Calculated properties

Formula  Space group  Method  Remark  ω_max(Γ) [cm⁻¹]  measured
tungsten disulphide  R-3m, No. 166  r2SCAN+rVV10  without LO-TO splitting  385  WS2 (P63/mmc): highest zone-centre phonon 438.3 cm⁻¹ (powder, 300 K, infrared reflectance)